formula & symmetry & system & functional & remark & result & experimental value \\
\hline
CoPtNi & P3m1 & Al substituting for Pt, 1 in 9 & SevenNet-0 (machine-learned potential) & - & substitution energy -2.27 eV & - \\
C49 titanium disilicide & - & (001) facet, 3.6 Å thick & rVV10 & - & work function 4.46 eV & TiSi2 (Fddd): work function 4 eV (approximate mid-value of reported values) \\
Ba3TiFe2O9 & P-3m1 & neutral Fe vacancy (site 3 of 3), 30-atom cell & DFT (PBEsol) & - & mean outward shift of the defect site's first shell of neighbours 0.136 Å; largest shift of a host atom 0.145 Å & - \\
Ga₂In₃P₂As₃ & R3m & - & r²SCAN+D4 & doubtful: the gap is so narrow that the bands may be inverted & hole mass (harmonic mean over directions) 0.087 m_e & - \\
rutile germanium dioxide & - & (100) facet, 11.0 Å thick & MACE-MPA-0 (machine-learned potential) & - & surface energy 0.90 J/m2 & - \\
ZnCo & P6̄m2 & (112̄0) facet, 7.7 Å thick & DFT (PBEsol) & - & density of states within about 0.2 eV of the Fermi level 0.926 states/eV per atom; spin polarisation near the Fermi level -64.29 %; largest spin moment on one atom 1.573 μB & - \\
InSc₂Y₂N₅ & R3m & neutral antisite scandium on the yttrium sublattice (site 1 of 2), 30-atom supercell, referenced to the pure elements & MACE-MPA-0 (machine-learned potential) & - & formation energy -0.41 eV & - \\
YC6 & P63/mmc & neutral C interstitial, 42-atom cell, C-rich & vdW-DF & doubtful: it includes the strain energy of another functional's geometry & formation energy 1.98 eV & - \\
M-carbon (C) & - & - & DFT (r2SCAN) & - & volume 5.9 Å³/atom & C (Fd-3m): volume 5.67 Å³/atom (293 K, diffraction) \\
CuAu-I InAlAs₂ & - & with +2.4% equibiaxial strain parallel to (001) in the ordered crystal's frame & DFT (PBEsol) & - & calculated widest gap near the Fermi level 0.572 eV; calculated gap between filled and empty levels 0.572 eV & - \\
Sn₂GeSeTe₂ & P3m1 & neutral tin vacancy (next to 6 Te), 24 atoms/cell & DFT (r2SCAN) & - & mean outward shift of the defect site's first shell of neighbours -0.038 Å; largest shift of a host atom 0.393 Å & - \\
MgC₄H₄O₄ & C2 & neutral oxygen vacancy (site 1 of 2), 26-atom supercell, referenced to the pure elements & DFT-LDA & doubtful: it includes the strain energy of another functional's geometry & formation energy 5.31 eV & - \\
Al₄Sb₃P & P4̄3m & - & DFT (PBEsol) & - & electron effective mass 0.20 m_e & - \\
modderite (cobalt arsenide) & - & (010) facet, 7.0 Å thick & r²SCAN+rVV10 & doubtful: it includes the strain energy of another functional's geometry & surface energy 1.58 J/m2 & - \\
MoCrTaC₃ & P3m1 & vanadium dopant on a tantalum site, biaxial ε∥ = +1% on (0001), 25% V & DFT (PBE) & - & lattice constant a 3.124 Å; lattice constant c 7.251 Å; mean distance from the doped site to its 6 nearest neighbours 2.173 Å; change in volume per atom -0.429 % & - \\
InGaN2 & P3m1 & neutral N vacancy (next to 3 Ga and 1 In), 36-atom cell, from the pure elements & DFT-LDA & doubtful: it includes the strain energy of another functional's geometry & formation energy 3.03 eV & - \\